First-principles data

Within r2SCAN+U, Cs2PuBr4 in I4/mmm is found to have an atomic volume of 45.3 Å^3/atom.

CaAgBiCl6 in #163 was studied in r2SCAN+rVV10, where its atomic volume equals 26.9 Å^3/atom.

Within DFT (r2SCAN), Ba2SrZn6 in #191 is found to have an atomic volume of 27.2 Å^3/atom.

Within r2SCAN+U, LiFe(HPO3)2 in #122 is found to have an atomic volume of 11.7 Å^3/atom. In experiments on LiFe(HPO3)2 (I-42d), the volume is 11.66 Å³/atom (293 K, diffraction).

Within r2SCAN+rVV10, RbLiUTe3 in #63 is found to have an atomic volume of 34.1 Å^3/atom.

CsLi2TaSe4 in #40 was studied in r2SCAN+rVV10, where its atomic volume equals 30.4 Å^3/atom.

Within r2SCAN+U+rVV10, FeAuBr5 in #15 is found to have an atomic volume of 31.0 Å^3/atom.

Within r2SCAN+rVV10, Y5CoTe4 in #87 is found to have an atomic volume of 28.4 Å^3/atom.